Calculated properties

At the vdW-DF2 level, MoAg7 (space group I4/mmm) (remark: not the ground state) shows a net spin moment of 0.00 Bohr magnetons per atom. According to HSE06, Cu2CoCl4 (space group I-42m) has a net spin moment of 0.43 Bohr magnetons per atom. According to PBEsol+SOC, CoNi₇Si₂ (space group I4/mmm) (remark: not the ground state) has a net spin moment of 0.31 Bohr magnetons per atom. According to WC, VCo (space group Pm-3m) (+3% [111] uniaxial strain, lateral dimensions fixed) has a net spin moment of 0.92 Bohr magnetons per atom. At the BEEF-vdW level, Fe₂Ga₂O₅ (space group P-3m1) shows a net spin moment of 0.91 Bohr magnetons per atom. At the M06-SX level, Cs₂UI₆ (space group P-3m1) shows a net spin moment of 0.22 Bohr magnetons per atom. According to GGA-PBEsol, ScFeC₂ (space group Amm2) has a net spin moment of 0.21 Bohr magnetons per atom. At the r²SCAN level, BaMn₄O₇ (space group P6₃/m) (remark: not the ground state) shows a net spin moment of 1.33 Bohr magnetons per atom. At the DD-r2SCANH level, spinel Ni₂GeO₄ (at 5 GPa) shows a net spin moment of 0.57 Bohr magnetons per atom. According to r²SCAN, ReAu₃Cu (space group C2/c) has a net spin moment of 0.45 Bohr magnetons per atom. At the v2-sregTM level, VGaO3 (space group R3c) shows a net spin moment of 0.40 Bohr magnetons per atom. According to PBEsol+SOC, Sc5Co4Sb (space group P4/mmm) (spins alternating (110) planes) (remark: doubtful) has a net spin moment of 0.00 Bohr magnetons per atom. In experiments on MnSi0.5Ge0.5 (alloy, B20 cubic chiral, P213), the saturation moment per atom is 0.5 μB (high-field magnetization). At the r²SCAN level, Mn₂SiGe (space group P2₁) shows a net spin moment of 1.06 Bohr magnetons per atom. At the HSE12s level, FePtPdCu (space group F-43m) shows a net spin moment of 1.09 Bohr magnetons per atom. At the r²SCAN level, Co2Cu3 (space group R-3m) shows a net spin moment of 0.72 Bohr magnetons per atom. According to WC, MgCrF5 (space group C2/c) (spins 90° spiral) has a net spin moment of 0.00 Bohr magnetons per atom. At the HSE06 level, VSnO₂ (space group R-3m) shows a net spin moment of 0.49 Bohr magnetons per atom. At the r²SCAN level, Fe2CoPt3 (space group Cmmm) (at 10 GPa) shows a net spin moment of 1.56 Bohr magnetons per atom. At the SCAN level, Os2Co3Ge (space group P-3m1) shows a net spin moment of 0.65 Bohr magnetons per atom. According to GGA-PBEsol, TiNbCd₈ (space group P4/m) (at the lattice parameters of TiNbAu₈) has a net spin moment of 0.13 Bohr magnetons per atom. Measurements on CoCr0.25Ga0.75 (alloy) at ambient pressure find a saturation moment per atom of 0.35 μB (0 K, quenched, bulk magnetic measurements). At the HSE06 level, CrCo₄Ga₃ (space group P4/mmm) (at 4 GPa) shows a net spin moment of 0.69 Bohr magnetons per atom. At the LDA+U level, VS₂ (space group Pa-3) (magnetic configuration: parallel) shows a net spin moment of 1.00 Bohr magnetons per atom. According to r²SCAN, μ-Nb₆Co₇ has a net spin moment of 0.62 Bohr magnetons per atom. According to HSE06, CrBi₄Te₇ (space group C2/m) has a net spin moment of 0.33 Bohr magnetons per atom. At the HSE06 level, MgVF6 (space group C2/m) (C2/m order with 56% unlike pairs) shows a net spin moment of 0.12 Bohr magnetons per atom. Measurements on Fe3Si (Fm-3m) find a saturation moment per atom of 1.21 μB (D0_3 (AlFe3 type), 6.5 K). According to LDA (VWN), gupeiite (Fe₃Si) has a net spin moment of 1.19 Bohr magnetons per atom. According to r²SCAN, Co₇Pd (space group P-6m2) (+0.5% isotropic strain within the (10-10) plane) has a net spin moment of 1.62 Bohr magnetons per atom. At the GGA-PBEsol level, NbMoF₆ (space group Fm-3m) shows a net spin moment of 0.12 Bohr magnetons per atom. At the HSE06 level, CoNiPd₂ (space group P-6m2) shows a net spin moment of 0.90 Bohr magnetons per atom. At the HSE06 level, Mg7MnO8 (space group P4/mmm) (+1% uniaxial strain along [110]) shows a net spin moment of 0.31 Bohr magnetons per atom. At the r²SCAN level, MnNiGe (space group P63/mmc) shows a net spin moment of 1.29 Bohr magnetons per atom. At the optPBE-vdW level, Cr₃Hf₄ (space group I4/mmm) shows a net spin moment of 0.37 Bohr magnetons per atom.